DFT results

At the PET-OMAD-S (machine-learned potential) level, MgSnBi2 (I-42d, No. 122) shows a bulk modulus B_0 of 34 GPa. According to DFT (r2SCAN), BaLa2Se3 (P-3m1) has a bulk modulus B_0 of 59 GPa. According to DFT (PBEsol), FeIr4Cd3 (P4/mmm, No. 123) has a bulk modulus B_0 of 205 GPa. At the MACE-MPA-0 (machine-learned potential) level, Co6RhNi (Pmm2) shows a bulk modulus B_0 of 206 GPa. At the MACE-MPA-0 (machine-learned potential) level, Cd3Mg3Se2Te4 (Cm, No. 8) shows a bulk modulus B_0 of 35 GPa. According to PET-OMat-S (machine-learned potential), MoCd6 (Fm-3m, No. 225) has a bulk modulus B_0 of 72 GPa. At the SevenNet-l3i5+D3(BJ) (machine-learned potential) level, NaLaSn2O6 (P4/mmm, No. 123) shows a bulk modulus B_0 of 157 GPa. According to SevenNet-0 (machine-learned potential), Ni2AgCu2Al5 (C2/m, No. 12) has a bulk modulus B_0 of 103 GPa. When MgTiO3 (R-3) is measured, the bulk modulus is 161 GPa (single crystal, high-pressure single-crystal X-ray diffraction). According to hybrid DFT (HSE06), orthorhombic perovskite magnesium titanate has a bulk modulus B_0 of 206 GPa. At the MACE-MPA-0 (machine-learned potential) level, TaV3Co4Ge4 (Cm) shows a bulk modulus B_0 of 197 GPa. According to SevenNet-0+D3(BJ) (machine-learned potential), vanadyl arsenate (P4/nmm, No. 129) has a bulk modulus B_0 of 41 GPa. At the optB88-vdW level, InAlSbAs (P3m1) shows a bulk modulus B_0 of 48 GPa. At the PET-OMat-S (machine-learned potential) level, CaY2Pt3 (P4/mmm, No. 123) shows a bulk modulus B_0 of 84 GPa. According to DFT (PBEsol), Ca3STe2 (P-3m1, No. 164) has a bulk modulus B_0 of 46 GPa. At the DFT (r2SCAN) level, In2Al4As5Sb (P3m1, No. 156) shows a bulk modulus B_0 of 65 GPa. At the DFT (PBEsol) level, Ca2Zr2N5 (P4/mmm) shows a bulk modulus B_0 of 121 GPa. At the DFT (r2SCAN) level, PuGe3 (Pm-3m, No. 221) (remark: not the ground state; doubtful) shows a bulk modulus B_0 of 81 GPa. At the PET-OMat-S (machine-learned potential) level, Ag2CdGeSeTe3 (Ama2, No. 40) shows a bulk modulus B_0 of 39 GPa. According to DFT (PBEsol), Fe7Ni2 (P-3m1, No. 164) has a bulk modulus B_0 of 195 GPa. According to DFT (PBEsol), TaZr4W5 (P4/mmm, No. 123) has a bulk modulus B_0 of 188 GPa. At the PET-OMat-S (machine-learned potential) level, Co4Pt5In (P4/mmm, No. 123) shows a bulk modulus B_0 of 179 GPa. At the PET-OMat-S (machine-learned potential) level, Ba2Ca2ZnCu (Amm2, No. 38) shows a bulk modulus B_0 of 18 GPa. At the DFT (PBEsol) level, MgTiZn (P4/nmm) shows a bulk modulus B_0 of 70 GPa. At the DFT (r2SCAN) level, Ta7Cr (I4/mmm, No. 139) (in the V7Cr lattice) shows a bulk modulus B_0 of 525 GPa.